Computed values

TaW3O8 (P3m1) / r2SCAN / formation enthalpy -2.28 eV/atom
BiAgTe₂ (R3m) / r²SCAN+rVV10 / formation enthalpy -0.17 eV/atom
rhodplumsite (Pb₂Rh₃S₂) / r2SCAN / formation enthalpy -0.46 eV/atom
Hg₃Tl₂Te₂Se₂ (C2/c) / r2SCAN / formation enthalpy -0.30 eV/atom
Eu₄CaBr₄F₆ (I4/mmm) / r2SCAN / formation enthalpy -3.46 eV/atom
ZrCl₃ (C2/m) / r²SCAN+D4 / formation enthalpy -2.11 eV/atom [experimental value: ZrCl3 (phase not stated): formation enthalpy -170.7 kcal/mol (298 K)]
SrSn3 (R-3m) / r2SCAN / formation enthalpy -0.39 eV/atom
NbCu₂LiS₄ (I-4) / r2SCAN / formation enthalpy -0.88 eV/atom
AuCsTe₂ (P4/mbm) / r²SCAN+rVV10 / formation enthalpy -0.63 eV/atom
YbKO₂ (I-42d) / r2SCAN / formation enthalpy -2.57 eV/atom
VRh₂CrO₆ (Pc) / r²SCAN+U / formation enthalpy -1.72 eV/atom
LaMg2Si2 (P4/mmm) / PBE / formation enthalpy -0.48 eV/atom
Re₂Cr₃ (I4/mmm) / PBE / formation enthalpy 0.05 eV/atom
CdSO4 (Cmcm) / r2SCAN / formation enthalpy -1.53 eV/atom [experimental value: CdSO4 (Pmn21): formation enthalpy -933.2 kJ/mol (powder, standard thermochemical table)]
SbF₃ (R3m) / r²SCAN+D4 / formation enthalpy -2.49 eV/atom [experimental value: SbF3 (orthorhombic, Ama2): formation enthalpy -915.5 kJ/mol (298 K)]
CeSrN₂ (R-3m) / r2SCAN / formation enthalpy -1.29 eV/atom
NiCu₆S₇ (P3m1) / r2SCAN / formation enthalpy -0.31 eV/atom
CuRbBr₂Cl₃ (C2/c) / r²SCAN+rVV10 / formation enthalpy -0.97 eV/atom
SbAsTe₂Se (R3m) / r²SCAN+D4 / formation enthalpy -0.09 eV/atom
Th₂CTe₂ (R-3m) / HSE06+D3 / formation enthalpy -0.77 eV/atom
AuKI₄ (I4/mcm) / HSE06 / formation enthalpy -0.57 eV/atom
UMnSr₂O₆ (Fm-3m) / r²SCAN+U / formation enthalpy -3.04 eV/atom
D03 SnCu₃ / r2SCAN / formation enthalpy 0.09 eV/atom [experimental value: SnCu3 (phase not stated): formation enthalpy -8 kcal/mol (298 K)]
WB₂ (Pmmn) / PBE / formation enthalpy -0.36 eV/atom